Computed values

At the SevenNet-l3i5 (machine-learned potential) level, ordered Sc0.5Al0.25In0.25N in Cmmm shows a bulk modulus B0 of 199 GPa.
At the revTPSS level, Mg4SSe3 in P-6m2 (remark: doubtful: it includes the strain energy of another functional's geometry) shows an E_f of -1.33 eV atom⁻¹.
According to PBE+D3(BJ), ordered In0.5Ga0.5S in R3m has an average electron effective mass of 0.16 m_e.
According to DFT (PBEsol), La3BiSc2Al2O12 in P-4 (remark: doubtful) has a hole effective mass mh* harmonically averaged over directions of 1.069 m_e.
According to DFT (PBEsol), a free-standing 2D crystal of aluminum nitride (AlN) has a highest zone-center phonon frequency of the computed cell of 875.2 1/cm.
According to HSE06@PBE, the (10-10) face of 4H-silicon carbide (H-terminated 5.3 Å slab) has a theoretical smallest valence-to-conduction band gap at the same k-point of 4.207 eV. In the lab, bulk SiC (cubic, F-43m) shows a smallest direct gap of 6.0 eV (300 K).
At the optB86b-vdW level, the (110) face of B2 AuMg in Pm-3m (4.6 Å thick film) shows an E_vac − EF of 4.02 eV.
According to DFT (PBEsol), RuPt in C2/m has a density of 17.34 g/cm^3, an avg. NN distance rNN of 2.667 Å, a cell parameter a of 10.00 Å, a unit-cell edge length b of 2.716 Å, a c lattice constant of 4.713 Å and a conventional-cell β of 117.6 deg.
At the EAM (force field) level, the (110) surface of L10 AuCu in P4/mmm (12.0 Å film) shows a surface energy γ of 1.42 J/m^2.
At the DFT (PBEsol) level, a free-standing 2D crystal of 1T-hafnium disulfide in P-3m1 (N = 2 layers) shows an E_vac − E_VBM of 6.39 eV.
According to DFT (PBEsol), the (110) surface of zinc-blende InP in F-43m (8.3 Å film) has an electron affinity χ of 3.98 eV. Experimentally, it has an electron affinity of 4.4 eV ((110) face, derived from the photoelectric threshold).
According to DFT (PBEsol), a neutral lithium vacancy (V_Li) in ferroelectric lithium niobate in R3c (40-atom simulation cell) has a total spin moment per cell of 0.999 μB and a maximum atom-resolved spin moment of 0.092 μB.
At the HSE06@PBE level, ZrGeO4 in I41/a shows a theoretical E_gap of 5.89 eV.
At the DFT (PBEsol) level, Cs2LiAgCl4 in P4mm shows an E_f of -1.60 eV atom⁻¹.
At the PET-OMAD-S (machine-learned potential) level, chalcopyrite copper indium diselenide shows a G_VRH of 19.99 GPa, an aggregate Young's modulus Y (VRH) of 53.99 GPa, a C11 of 74.35 GPa, a C12 of 52.00 GPa, a C13 of 53.21 GPa and a C33 of 76.39 GPa. As measured, it has a shear modulus of 21.81 GPa (polycrystal, 295 K, from pulse-echo speeds of sound) and a Young's modulus of 68.8 GPa (chalcopyrite, ultrasound).
At the r²SCAN+rVV10 level, a free-standing 2D crystal of HfSSe in P2_1/m (layer number N = 1) shows an electron affinity χ of 5.04 eV.
According to EAM (force field), FeCoPt6Ni4 in I4/mmm has a G_VRH of 57.34 GPa, an aggregate Young's modulus Y (VRH) of 158.1 GPa, a highest zone-center phonon frequency of the computed cell of 243.7 1/cm, a ΔH_mix relative to CoPt3Ni2 (P4/mmm) and FePt3Ni2 (P4/mmm) of -2.113 meV per atom, a VRH Poisson's ratio of 0.379 and an isotropic aggregate VP of 4.206 km/s.
At the DFT-LDA level, ordered Sn0.1Ge0.9 in R3m shows a density of states within about 0.4 eV of the Fermi energy of 0.054 states/eV per atom.
According to optB88-vdW, a neutral W vacancy in TaWTe4 in P-6m2 (24-atom cell) has a density of states within about 0.4 eV of the Fermi energy of 0.679 states/eV per atom.
According to DFT-LDA, a sheet of NbSnS4 in C2/m (2 layers) has an E_vac − EF of 5.95 eV.
At the r2SCAN meta-GGA level, the (110) face of RhNiAl2 in P4/mmm (6.2 Å thick film) shows a surface energy γ of 1.82 J/m^2.
At the DFT (PBE) level, SrAg2Hg in Cmcm shows an E_f of -0.30 eV atom⁻¹.
At the DFT-LDA level, CdCr2Se4 in I41/amd shows a maximum atom-resolved spin moment of 3.341 μB.
According to DFT-LDA, a sheet of SnGeH (with F for the outermost H) has an E_vac − E_VBM of 7.22 eV.
According to DFT (PBE), the (100) face of TiNbO4 in Cmmm (6.6 Å thick film) (remark: doubtful: it includes the strain energy of another functional's geometry) has a surface energy γ of 0.38 J/m^2.
According to r2SCAN meta-GGA, the (010) face of titanium monosilicide (TiSi) in Cmmm (4.2 Å thick film) has a surface energy γ of 1.06 J/m^2.
According to DFT (PBE), Al substituting for Si in MnP-type NiSi in Pnma (1 in 16) has a cell parameter a of 5.213 Å, a unit-cell edge length b of 3.335 Å, a c lattice constant of 5.653 Å, an average distance from the dopant site to its 8 nearest neighbors of 2.495 Å and a relative change in mean atomic volume of 0.563 %.
According to DFT (PBEsol), O3-NaCoO2 in R-3m has an average volume per atom of 9.3 A^3/atom.
According to DFT (PBEsol), ordered Ga0.8Al0.2P in I-4m2 has a cell parameter a of 3.851 Å and a c lattice constant of 27.20 Å.
At the PBE+D3(BJ) level, the (11-20) surface of CsKBr2 in R-3m (7.5 Å film) shows an E_vac − E_VBM of 5.17 eV.
At the DFT (PBEsol) level, the (010) surface of GeSi2N4 in P21/m (4.4 Å film) shows a surface energy γ of 2.72 J/m^2.
At the PET-MAD-S 1.6 (machine-learned potential) level, the (10-10) face of In6SbAs2P3 in P31m (19.5 Å thick film) shows a surface energy γ of 0.53 J/m^2.